{"formula": "lanthanum neodymium gallium oxide LaNd3Ga4O12", "sg": "Pm, #6", "xc": "DFT-r2SCAN", "V/N [A^3/atom]": 11.6}
{"formula": "Zr4SiN3", "sg": "P63/mmc", "xc": "DFT-r2SCAN", "V/N [A^3/atom]": 13.8}
{"formula": "AgIn15Sn16O56", "sg": "R-3", "xc": "DFT-r2SCAN", "V/N [A^3/atom]": 12.2}
{"formula": "Lu3Y3NiCuGe4", "sg": "P2/c, #13", "xc": "DFT-r2SCAN", "V/N [A^3/atom]": 21.6}
{"formula": "BiZn8InSn2O8", "sg": "Cm", "case": "no spin", "xc": "r²SCAN+rVV10", "V/N [A^3/atom]": 15.0}
{"formula": "Ca15PoS14", "sg": "Immm, #71", "xc": "DFT-r2SCAN", "V/N [A^3/atom]": 23.8}
{"formula": "Pd3In7", "sg": "Im-3m", "xc": "DFT-r2SCAN", "V/N [A^3/atom]": 21.4}
{"formula": "SbO(PO4)", "sg": "P4/n", "xc": "r²SCAN+rVV10", "V/N [A^3/atom]": 10.9, "expt.": "SbO(PO4) (C2/c): volume = 12.35 Å³/atom (diffraction)"}